DFT results

SrZrIn$_{6}$ (space group No. 123)
functional: LAK
N(E) within ~0.4 eV of E$_{F}$: 0.465 states/eV per atom

orthorhombic lead dichloride, neutral Cl vacancy (3-fold site), 24-atom cell, Cl-rich
functional: DFT (PBEsol)
formation energy E$_{f}$: 3.19 eV

titanium trialuminide (space group No. 12), neutral Ti on the Al site (next to 7 Al and 5 Ti), 24-atom cell, Ti-rich
functional: r2SCAN meta-GGA
formation energy E$_{f}$: -0.30 eV

HfRe2 (space group P63/mmc), neutral Hf-on-Re antisite (site 2 of 2), 36-atom cell
functional: r2SCAN meta-GGA
N(E) within ~0.4 eV of E$_{F}$: 0.744 states/eV per atom

Re$_{2}$AlB$_{2}$ (space group No. 65), neutral C interstitial defect, 25-atom cell
functional: r2SCAN meta-GGA
N(E) within ~0.4 eV of E$_{F}$: 0.322 states/eV per atom

MgHgZnTe3 (space group P3m1), neutral Hg-on-Zn antisite, 24-atom cell
functional: DFT (PBEsol)
mean outward displacement of first-shell atoms from the defect site: 0.133 Å
largest displacement of a host atom: 0.137 Å

(010)-oriented GeSiO$_{4}$ surface (space group No. 14), 6.6 Å film
functional: r2SCAN+D3(BJ)-ATM
ionization energy: 8.91 eV

Heusler TiRu$_{2}$Al, Mn at the Ti position, 1 in 8
functional: DFT (PBEsol)
remark: doubtful
N(E) within ~0.4 eV of E$_{F}$: 0.683 states/eV per atom
spin polarization ratio near the Fermi energy: 1.30 %

indium sesquioxide (space group No. 60)
functional: DFT (PBE)
lattice parameter along the a axis: 8.086 Å
length of lattice vector b: 5.593 Å
c: 5.685 Å
volumetric mass density: 7.172 g/cm³
⟨d$_{NN}$⟩: 2.171 Å
minimum interatomic distance: 2.165 Å
experimental value: a = 7.929, b = 5.482, c = 5.59 Å (powder, on the paper's own axes); In2O3 (bcc, Ia-3): density 7.18 g/cm³

gallium monosulfide (space group No. 166), free-standing 2D crystal, 2 layers
functional: r2SCAN+D3(BJ)
ionization energy: 6.18 eV
experimental value: GaS (P63/mmc): ionisation energy 6.5 eV (ultraviolet photoemission in ultrahigh vacuum)

VPBr (space group No. 186), free-standing 2D crystal, 1 layer
functional: DFT-LDA
remark: doubtful: it includes the strain energy of another functional's geometry
formation enthalpy: -0.49 eV atom⁻¹

chalcopyrite cadmium tin diarsenide (space group No. 122), Ge at the Sn position, 1 in 8
functional: r2SCAN meta-GGA
lattice parameter along the a axis: 6.136 Å
c: 11.92 Å
mean dopant-site bond length (CN = 4): 2.468 Å
relative variation of the volume per atom: -1.394 %

Ge$_{2}$Si$_{5}$C (space group No. 82), Mg at the Si position (next to 4 Si), 1 in 20
functional: PBE0
remark: doubtful: a missing or small moment may come from starting with too little spin, or none
total magnetic moment per cell: 0.000 μ_B
largest atomic spin magnetic moment: 0.000 μ_B

WMoN$_{2}$ (space group No. 156), neutral W vacancy, 36-atom cell
functional: DFT (PBE)
mean outward displacement of first-shell atoms from the defect site: 0.057 Å
largest displacement of a host atom: 0.292 Å

Sn$_{4}$S$_{4}$SeTe$_{3}$ (space group No. 160)
functional: r2SCAN+D3(BJ)
N(E) within ~0.4 eV of E$_{F}$: 0.224 states/eV per atom

fluorite-type AuGa$_{2}$
functional: DFT (PBE)
average volume per atom: 19.9 Å^3/atom
experimental value: volume 18.57 Å³/atom (diffraction)

(110)-oriented zirconium disilicide surface (space group No. 70), 11.0 Å film
functional: DFT (PBE)
N(E) within ~0.2 eV of E$_{F}$: 0.463 states/eV per atom

Ge$_{2}$CSi$_{7}$ (space group No. 1), Al at the Ge position (site 2 of 2), 1 in 8
functional: PET-OMat-S (machine-learned potential)
substitution energy: 0.66 eV

(110)-oriented thortveitite-type indium digermanate surface (space group No. 12), 16.0 Å film
functional: DFT-LDA
EA: 6.23 eV

(010)-oriented TaWMoP$_{3}$ surface (space group No. 38), 4.9 Å film
functional: DFT (PBEsol)
E$_{surf}$: 2.58 J m-2

In$_{2}$SeS (space group No. 156), free-standing 2D crystal, 1 layer
functional: PBE+D3
calculated smallest valence-to-conduction band gap at the same k-point: 1.935 eV

TaSnSe$_{4}$ (space group No. 10), free-standing 2D crystal, 1 layer
functional: r2SCAN+rVV10
work function: 5.43 eV

alpha-germanium monoselenide (space group No. 62), free-standing 2D crystal, 4 layers
functional: DFT-LDA
EA: 4.00 eV
experimental value: GeSe (Pnma): electron affinity 4.27 eV (ionisation energy less the band gap)

(11$\bar{2}$0)-oriented Al$_{2}$PAs surface (space group No. 160), 5.9 Å film
functional: revTPSS
ionization energy: 5.51 eV